Experimentally, CrSi2 (P6222) has a work function of 3.7 eV. According to LAK, the C40 chromium disilicide(0001) surface in P6_222 (8.4 Å film) (remark: doubtful) has a work function Φ of 4.14 eV.

According to LDA, a freestanding sheet of NbWS4 in Pm (1 layer) has a work function Φ of 6.20 eV.

According to r²SCAN+D3(BJ), a freestanding sheet of TaMo3Se8 in Cm (2 layers) has a work function Φ of 5.52 eV.

According to PBE, the (10-10) surface of Ta2NbN3 in P-62m (8.9 Å film) has a work function Φ of 4.46 eV.

According to r²SCAN+rVV10, the (100) surface of Ti2BC in P21/m (13.1 Å film) has a work function Φ of 3.23 eV.

At the PBE level, the TiCrC2(11-20) surface in R-3m (7.3 Å film) (remark: doubtful) shows a work function Φ of 4.08 eV.

At the PBE level, the Heusler FeCo2Ge(110) surface (6.1 Å film) shows a work function Φ of 4.75 eV.

At the r²SCAN+rVV10 level, a thin (10-10)-oriented layer of SnCu (about 11 Å thick, with Ti for the outermost Sn) shows a work function Φ of 4.82 eV.

According to RPBE, the AuZn(10-10) surface in P6_3/mmc (6.8 Å film) has a work function Φ of 3.94 eV.

At the PBE level, the (100) surface of In3GaTe4 in I-42m (16.4 Å film) shows a work function Φ of 4.28 eV.

According to PBE, the TiMoGe2Si2(110) surface in F222 (8.4 Å film) has a work function Φ of 4.24 eV.

At the r²SCAN level, a freestanding sheet of ordered FeSe0.5S0.5 shows a work function Φ of 4.68 eV.

As measured, Ni (Fm-3m) has a work function of 5.03 eV (Richardson plot, bulk metal, thermionic emission). At the PBEsol level, the (10-10) surface of hcp Ni in P63/mmc (10.6 Å film) shows a work function Φ of 5.08 eV.

At the PBE level, the Zr3N2(0001) surface in R-3c (10.5 Å film) shows a work function Φ of 4.41 eV.

According to optB88-vdW, a thin (0001)-oriented layer of CoNi2 (about 12 Å thick ({111} on the underlying cubic axes), with Pt for the outermost Ni) has a work function Φ of 5.46 eV.

At the LDA level, the (10-10) surface of Na2MgPb in P63/mmc (13.4 Å film) shows a work function Φ of 3.00 eV.

At the PBEsol+SOC level, the PtAg(11-20) surface in P-6m2 (8.4 Å film) shows a work function Φ of 4.61 eV.

According to PBEsol, the RuIr(110) surface in P4/mmm (7.7 Å film) has a work function Φ of 5.51 eV.

At the r²SCAN level, the TiGeSi(010) surface in Fdd2 (8.6 Å film) shows a work function Φ of 3.72 eV.

At the PBE level, a thin (100)-oriented layer of Ni2Ag3 (about 8 Å thick, with Cu for the outermost Ag) shows a work function Φ of 4.58 eV.

According to PBE+D3(BJ), a Ge substitutional on In in a sheet of indium(II) sulfide (InS) (25% Ge) (remark: doubtful) has a work function Φ of 4.37 eV.

According to PBEsol, the (110) surface of HfTiN2 in P4/mmm (8.8 Å film) has a work function Φ of 2.42 eV.

Experimentally, FeB (Pnma) has a work function of 3.6 eV. At the PBEsol level, the (001) surface of FeB in Pnma (4.0 Å film) shows a work function Φ of 4.87 eV.

At the LDA level, the (110) surface of CoNiAl2 in P4/mmm (11.9 Å film) shows a work function Φ of 5.01 eV.

At the PBE+D3(BJ) level, a freestanding sheet of ZnSiCS in R3m (5 layers) (remark: doubtful) shows a work function Φ of 3.79 eV.

At the r²SCAN level, the (001) surface of Hf3Co2Ge3 in Cmcm (13.2 Å film) shows a work function Φ of 4.57 eV.

At the LDA level, the MoPt2-type VNi2(110) surface (10.2 Å film) shows a work function Φ of 5.14 eV.

At the PBEsol level, the (100) surface of Ta2NbC3 in C2/m (20.0 Å film) shows a work function Φ of 3.72 eV.

At the PBEsol level, the L10 FeNi(110) surface (8.7 Å film) shows a work function Φ of 4.70 eV.

In experiments on the (11-20) surface of ScB2 (P6/mmm), the work function is 5 eV (single crystal, (11-20) face, synchrotron X-ray photoemission). According to AM05, the (11-20) surface of AlB2-type ScB2 in P6/mmm (7.8 Å film) has a work function Φ of 3.44 eV.

At the PBE level, the (101) surface plane of cobalt distannide (CoSn2) in I4/mcm (8.3 Å film) shows a work function Φ of 4.25 eV.

At the LDA level, a freestanding sheet of AlNbTe4 shows a work function Φ of 5.14 eV.